{"compound": "La16ReO16Se3S8", "space_group": "Cm", "system": "(20-1) surface", "method": "r2SCAN", "remark": "may be polar", "surface energy [J m⁻²]": 0.74}
{"compound": "In5P3Te3", "space_group": "Cm, monoclinic", "method": "the study of doping limits (r2SCAN, against HSE06's band edges)", "VBM-referenced Fermi energy at the hole-doping limit [eV]": 1.13, "EC − EF at the n-type doping limit [eV]": -0.29, "minimum of the electron and hole doping limits [eV]": -0.29}
{"compound": "potassium strontium orthovanadate (KSrVO4)", "space_group": "P212121, orthorhombic", "method": "r2SCAN", "shear elastic modulus [GPa]": 35, "Young's modulus [GPa]": 89}
{"compound": "Cs2Cu2SnTe4", "space_group": "Ibam, orthorhombic", "method": "r2SCAN+rVV10", "crystal density [g/cc]": 5.54, "cohesive energy [eV atom⁻¹]": 3.18}
{"compound": "Nd2NiCoO6", "space_group": "P21/c, monoclinic", "method": "r2SCAN", "atomic volume [Å3/atom]": 11.1}
{"compound": "GaAl4Sb5", "space_group": "Imm2, orthorhombic", "method": "DD-RSH-CAM with spin-orbit coupling", "calculated lowest direct band-to-band transition energy minus band gap in DD-RSH-CAM [eV]": 0.29}
{"compound": "TlBa3I7", "space_group": "Cmcm, orthorhombic", "method": "r2SCAN+rVV10", "shear elastic modulus [GPa]": 6, "Young's modulus [GPa]": 15}
{"compound": "MgZn3Se4", "space_group": "I-42m, tetragonal", "method": "r2SCAN+rVV10", "crystal elongation from the Wulff construction": 1, "flatness of the equilibrium crystal habit": 1.02, "relative area of the most exposed facet family in the Wulff construction [%]": 66, "average surface energy γ_avg of the Wulff particle [J m⁻²]": 0.57, "formation energy E_f of 5 nm NPs [eV atom⁻¹]": -0.863, "sphericity of the equilibrium crystal shape": 0.909}
{"compound": "Hf7ZrO16", "space_group": "P1", "method": "a fit to the RPA's screening (on r2SCAN's bands)", "reciprocal screening length [Å⁻¹]": 1.49}
{"compound": "RbAu2Sb2(40-1) surface", "space_group": "C2/m, monoclinic", "method": "r2SCAN+rVV10", "electron work function [eV]": 3.71}
{"compound": "NaBaBO3", "space_group": "C2/m, monoclinic", "method": "r2SCAN", "atomic volume [Å3/atom]": 13.5, "observed": "volume = 13.52 Å³/atom (296 K, diffraction)"}
{"compound": "Rb2KGdI6", "space_group": "C2, monoclinic", "method": "r2SCAN+rVV10", "remark": "the magnetic order is undecided", "net magnetization [μB per atom]": 0.70}
{"compound": "GdMoO4F", "space_group": "P21/c, monoclinic", "method": "r2SCAN", "bulk modulus B0 [GPa]": 86}
{"compound": "MgCu5", "space_group": "F-43m, cubic", "method": "r2SCAN", "atomic volume [Å3/atom]": 13.0}
{"compound": "Ca2V3O8", "space_group": "C2/m", "system": "u: 8.0, double counting: following, kelvin: 600", "method": "r2SCAN+DMFT at 600 K with U = 8 eV", "magnetic-ion contribution to the states at the poorer edge of the DMFT gap (0 if there is no gap or a wide band sets it) [%]": 84}
{"compound": "α-elemental boron", "method": "the study of doping limits (r2SCAN, against HSE06's band edges)", "EC − EF at the n-type doping limit [eV]": -0.37, "VBM-referenced Fermi energy at the hole-doping limit [eV]": -1.08, "minimum of the electron and hole doping limits [eV]": -1.08}
{"compound": "LaMgNi3B", "space_group": "P6/mmm, hexagonal", "method": "r2SCAN+rVV10", "bulk modulus B0 [GPa]": 112}
{"compound": "Ca2Ag3", "space_group": "Cmce", "system": "neutral Ca vacancy", "method": "r2SCAN", "net moment change per monovacancy (ΔM_vac) [μ_B]": 0.00}
{"compound": "SnC6P2H18Cl4", "space_group": "P21/c, monoclinic", "method": "r2SCAN+rVV10", "crystal density [g/cc]": 1.91, "decomposition energy (negative if stable) [meV per atom]": -6, "cohesive energy [eV atom⁻¹]": 3.78}
{"compound": "K2BaSnTe4", "space_group": "I-42m", "method": "r2SCAN+rVV10", "ΔHf [eV atom⁻¹]": -1.16}
{"compound": "RaNbO2N", "space_group": "P4/mmm", "method": "r2SCAN+rVV10", "crystal density [g/cc]": 8.51, "decomposition energy (negative if stable) [meV per atom]": 74, "cohesive energy [eV atom⁻¹]": 6.21}
{"compound": "Zn3Al2Te6", "space_group": "C2, monoclinic", "method": "r2SCAN", "r2SCAN electronic dielectric constant": 7.54}
{"compound": "defect chalcopyrite cadmium gallium sulfide", "space_group": "I-4, tetragonal", "method": "the study of doping limits (r2SCAN, against HSE06's band edges)", "EC − EF at the n-type doping limit [eV]": 0.25, "VBM-referenced Fermi energy at the hole-doping limit [eV]": 1.03, "max(n-type doping limit below CBM, p-type doping limit above VBM) [eV]": 1.03}
{"compound": "PbCuF6", "space_group": "P-1, triclinic", "method": "r2SCAN+rVV10", "crystal elongation from the Wulff construction": 1.025, "flatness of the equilibrium crystal habit": 1.78, "relative area of the most exposed facet family in the Wulff construction [%]": 35, "average surface energy γ_avg of the Wulff particle [J m⁻²]": 0.52, "formation energy E_f of 5 nm NPs [eV atom⁻¹]": -1.960, "sphericity of the equilibrium crystal shape": 0.87}